Compound; Symmetry; Case; Method; Remark; Result; experiment
Sn₈AuAg; C222; -; PBEsol; -; "R at 589 nm 78.19 %; refractive index n (λ = 589 nm) 2.610; optical constant k at λ = 589 nm 5.902; refractive index n (λ = 193 nm) 0.513; optical constant k at λ = 193 nm 2.006"; -
KUCuTe3; Cmcm; -; MACE-MPA-0 (machine-learned potential); -; lowest q = 0 optical phonon frequency ν_opt (minus sign if imaginary) 24.93 cm⁻¹; -
Ti2Ta2Cr2C3; C2/m; -; MACE-MPA-0 (machine-learned potential); -; volume 12.2 Å³/atom; -
Mn₂PbSeTe₂; P3m1; -; HSE06; not the ground state; net spin moment 1.67 Bohr magnetons per atom; -
In₄Al₂N₃As₃; Amm2; -; r2SCAN+D3(BJ); -; "mass density 5.561 g cm⁻³; average distance from each atom to its closest neighbor 2.212 angstrom; a-axis length 5.293 angstrom; b lattice parameter 3.720 angstrom; lattice constant c 23.66 angstrom"; -
C₁₆H₁₂Te₂; P2₁; -; rVV10; -; volume 11.6 Å³/atom; -
ZnRbP; P6̄m2; -; PBEsol; -; "c13 9.01 GPa; c33 57.52 GPa; c44 15.84 GPa; Hill-averaged Poisson ratio 0.223; polycrystalline P-wave velocity 4.367 km/s; isotropic aggregate VS 2.606 km/s"; -
PtCoCaSi₂; I4̄m2; -; HSE06; -; net spin moment 0.30 Bohr magnetons per atom; -
Al₂Ag₂STe₃; P1; -; r2SCAN; -; volume 28.0 Å³/atom; -
InPbSb; P63mc; -; MACE-MPA-0 (machine-learned potential); without LO-TO splitting; highest optical phonon frequency at Γ 106 cm⁻¹; -
Tl₂PbCaSe₂I₂; R3m; -; r2SCAN+rVV10; -; reciprocal of the direction-averaged inverse hole effective mass 0.360 m_e; -
Cu₂Mg₂Ba₃Sb₄; P3̄m1; -; vdW-DF3-opt2; -; bulk modulus B0 44 GPa; -
cubic AlLaO₃; -; ε_biax = +2% in the (001) plane, all other strains zero; LDA; -; calculated electronic band gap 3.22 eV; unstrained AlLaO3 (R-3c): band gap 5.6 eV (single crystal, optical measurement)
Mg₃Ir₄Fe; P4/mmm; -; r2SCAN; -; "near-Fermi-level density of states (DOS, window half-width ≈ 0.2 eV) 0.598 states/eV per atom; spin polarisation of the electronic states near the Fermi level 22.19 %; Hill shear modulus 90.72 GPa; E_VRH 232.5 GPa; c11 321.0 GPa; c12 82.76 GPa"; -
Mn₂CaO₅; Pmmn; +3% strain applied along the [001] axis; r2SCAN; -; volume 10.5 Å³/atom; -
Mg3Hg5S8; R3m; at 2 GPa; HSE06; -; "a-axis length 4.087 angstrom; lattice constant c 79.51 angstrom; mass density 5.771 g cm⁻³; average distance from each atom to its closest neighbor 2.475 angstrom; minimum distance from Hg to its nearest neighbors 2.524 angstrom; distance from mercury to the furthest atom in its first coordination sphere 2.539 angstrom"; -